Calculations on strontium zirconate in Imma with DFT (PBE) yield a volume of 14.3 Å³/atom. As measured, SrZrO3 (Pnma) has a volume of 13.79 Å³/atom (diffraction).
With PET-OMat-S (machine-learned potential), we obtain for Fe2CoNi in P4/mmm (+1% biaxial strain in the (001) plane) a volume of 10.5 Å³/atom.
With DFT (PBEsol), we obtain for Pb2SnHgTe4 in P4/mmm (+4.5% biaxial strain in the (110) plane) a volume of 33.7 Å³/atom.
Calculations on GeCSi2O8 in P3 (at 5 GPa) with PET-OMAD-S (machine-learned potential) yield a volume of 12.8 Å³/atom.
Calculations on RuGe2 in Cmce with DFT (PBEsol) yield a volume of 16.0 Å³/atom.
Calculations on InGaS3 in Cm with DFT-LDA yield a volume of 20.4 Å³/atom.
Calculations on yttrium niobate in Cmmm (at 1.5 GPa) with DFT (PBEsol) yield a volume of 13.0 Å³/atom. In experiments on YNbO4 (C2/c) at ambient pressure, the volume is 12.36 Å³/atom (diffraction).
Calculations on MgZnTe2 in R3m with r2SCAN meta-GGA yield a volume of 31.1 Å³/atom.
With MACE-MPA-0 (machine-learned potential), we obtain for Th2AsO2I in P4mm a volume of 21.1 Å³/atom.
Calculations on MgZn2S2Se in P3m1 (+1.5% biaxial strain in the (0001) plane) with PET-OMAD-S+D3(BJ) (machine-learned potential) yield a volume of 21.1 Å³/atom.
With GFN1-xTB (tight binding), we obtain for NbWMoS6 in Cm a volume of 16.7 Å³/atom.
Calculations on W4GeSi7 in Pm (-0.8% biaxial strain in the (001) plane) with DFT (PBE) yield a volume of 13.7 Å³/atom.
Calculations on Ga3Al2InN3P3 in P31m (+1.5% biaxial strain in the (11-20) plane) with DFT (PBEsol) yield a volume of 16.1 Å³/atom.
Calculations on CaSrTi2O6 in Pmm2 (-0.5% biaxial strain in the (001) plane) with rigid-ion Morse (force field) (remark: doubtful) yield a volume of 11.7 Å³/atom.
Calculations on InSn in P63/mmc (+0.5% biaxial strain in the (11-20) plane) with MACE-MPA-0 (machine-learned potential) yield a volume of 29.7 Å³/atom.
With PET-OMAD-S (machine-learned potential), we obtain for SnSi7C4Ge4 in P3m1 a volume of 15.1 Å³/atom.